We ran r2SCAN on a neutral N vacancy defect in MgTiN2 (space group R32) (N-rich regime) and found that its ΔE_f is 2.76 eV. When Cd2GeSe4 (space group I-4) is calculated with r2SCAN+rVV10, the ΔE_f is -0.55 eV/atom. We ran r2SCANh on Mg16W7MoO40 (space group Fmm2) and found that its calculated E_gap is 3.39 eV. When CrRh5 (space group C2/m) is calculated with r2SCAN, the calculated density is 11.46 g cm⁻³, the energy above the convex hull of competing phases is 26 meV per atom, the cohesive energy E_c is 5.19 eV/atom and the density of states at the Fermi level is 1.08 per eV per atom. When CaCu2SnSe4 (space group I-42m) is calculated with r2SCAN, the ΔE_f is -0.75 eV/atom. When a (107)-oriented Nb5V2 surface (space group I4/mmm) is calculated with r2SCAN, the surface energy per unit area is 2.18 J/m2. We ran r2SCAN+U on BaMn2Fe4O11 (space group P63/mmc) and found that its compression modulus is 194 GPa. We ran r2SCAN on Sc4GeTe3 (space group Cmmm) and found that its compression modulus is 69 GPa. We ran r2SCAN on strontium diselenite (space group P-1) and found that its ΔE_f is -1.58 eV/atom. When Bi7TiV8O32 (space group P1) is calculated with r2SCAN, the cell volume per atom is 13.2 Å³ per atom. We ran PBEsol on LaPdCuGa2 (space group P4/nmm) and found that its cell volume per atom is 18.6 Å³ per atom. When Mn5Fe (space group P-3m1) is calculated with r2SCAN, the ΔE_f is 0.08 eV/atom. When RuCuBe2 (space group P4/mmm) is calculated with r2SCAN, the compression modulus is 199 GPa. When a (010)-oriented ScSi3 surface (space group Cmcm) is calculated with r2SCAN, the surface energy per unit area is 1.35 J/m2. We ran r2SCAN on a (101)-oriented ScWB3 surface (space group Cmcm) and found that its electron work function is 4.05 eV. We ran r2SCAN+rVV10 on a (101)-oriented CsMoO2F3 surface (space group Imma) (remark: perhaps lowered by a distortion) and found that its surface energy per unit area is 0.32 J/m2. When a (001)-oriented Sr3Ga2O6 surface (space group I4/mmm) is calculated with r2SCAN+rVV10, the electron affinity E_ea calculated with a semilocal XC functional is 2.39 eV and the semilocal ionization energy is 4.28 eV. When tin niobate (space group Pnma) is calculated with r2SCAN, the cell volume per atom is 13.6 Å³ per atom. Experiment gives SnNb2O6 (C2/c) a volume of 12.87 Å³/atom (diffraction). We ran r2SCAN on a (211)-oriented TaMo4Si3 surface (space group I4/mcm) and found that its electron work function is 4.54 eV. When ScMo2O6 (space group P21/c) is calculated with r2SCAN, the compression modulus is 225 GPa. When ZnGaON (space group Pmc21) is calculated with HSE06, the ΔE_f is -0.98 eV/atom. We ran r2SCAN on a (10-11)-oriented hexagonal molybdenum phosphide surface and found that its molecular CH4 adsorption energy (DFT, r2SCAN) is -0.16 eV. When Mg16In7AlP8N32 (space group Cm) is calculated with r2SCANh, the calculated E_gap is 3.28 eV. When the (001) surface of Fe4Ni15Sn (space group P4/mmm) is calculated with r2SCAN, the surface energy per unit area is 1.74 J/m2.